According to GGA-PBEsol, ordered Mg0.25Cd0.25Zn0.5O (Pm, #6) has a cell volume per atom of 12.9 A^3/atom.

At the SevenNet-l3i5 (machine-learned potential) level, Sc2CoRuO6 (C2/m) shows a cell volume per atom of 11.6 A^3/atom.

At the PET-OMat-S+D3(BJ) (machine-learned potential) level, ordered In0.75Ga0.25Te0.25Se0.75 (P3m1, #156) (under biaxial strain of +2.4% in the (0001) plane) shows a cell volume per atom of 30.3 A^3/atom.

According to PET-OMAD-S (machine-learned potential), C (Fd-3m) (at 6 GPa) has a cell volume per atom of 5.5 A^3/atom. Experimentally, C (Fd-3m) at ambient pressure has a volume of 5.67 Å³/atom (323 K, diffraction).